Computed values

crystal	symmetry	case	method	remark	computed bandgap energy [eV]	measured
Ca1 In2 Pt1	Cmcm	-	r2SCAN meta-GGA	-	0.0	band gap 0 eV (metallic, no gap)
Al1 F3	P$\bar{1}$	-	HSE06 hybrid DFT	-	9.0	Al1 F3 (R-3c): band gap 11.0 eV (approximate value)
cubic Mg$_{2}$Ge	-	-	HSE06 hybrid DFT	-	0.5	band gap 0.57 eV
NdAlO3	R-3c	start: r²SCAN	GW (G0W0 from r²SCAN)	4f levels left out	6.7	-
Ge1 O8 Zr3	I$\bar{4}$2m	-	r2SCAN meta-GGA	-	4.6	-
ordered RuAs$_{0.5}$P$_{0.5}$	P2$_{1}$/m	-	HSE06 hybrid DFT	-	0.0	-
Ag4 Br4 Ge3 H12 I8 P4 Sn1	P1	-	HSE06 hybrid DFT	-	2.6	-
Ca2HfZrO6	P21/c	-	G0W0 with spin-orbit coupling	-	6.5	-
Al3 Ba1 Li1 N4	P$\bar{1}$	-	HSE06 hybrid DFT	-	3.7	-
Mg3Sn3O6N2	R-3m	-	HSE06 hybrid DFT	-	3.5	-
Al1 P1	Pbca	-	HSE06 hybrid DFT	-	2.7	Al1 P1 (phase not stated): band gap 2.5 eV (at 0 or 4 K)
Zr4P2Te3	P-3m1	-	r²SCAN+rVV10	-	0.0	-
Ca2 Ce1 Li1 S3 Se1	Cmcm	-	r2SCAN meta-GGA	-	1.0	-
O4 Ti1 Tl4	P4$_{2}$/n	-	r²SCAN+rVV10	-	2.1	-
Bi1 F8 In1	P$\bar{1}$	-	HSE06+D3	-	3.7	-
Bi1 O6 Sb3	P4$_{3}$32	-	HSE06 hybrid DFT	-	3.8	-
Al17 H3 P18	R3m	-	DD-r²SCANH	-	3.0	-
Ge24 Mo1 Na1 Sn6 Te32	R3m	-	r²SCAN+rVV10	-	0.1	-
Li2V7Si4S16	P1	-	HSE06 hybrid DFT	-	2.6	-
Ge13 La4 Sr3	Cmcm	-	DFT (PBEsol)	-	0.0	-
Al1 La3 Mg3 Ni2	P$\bar{6}$2m	-	DFT (PBEsol)	-	0.0	-
Al2 Gd1 Lu1 O6	Pmn2$_{1}$	-	HSE06 hybrid DFT	-	7.4	-
La1 O9 Sb1 W2	C2/c	-	DD-r²SCANH with spin-orbit coupling	-	6.1	-
ZnHfO3	R-3	-	G0W0 with spin-orbit coupling	-	6.1	-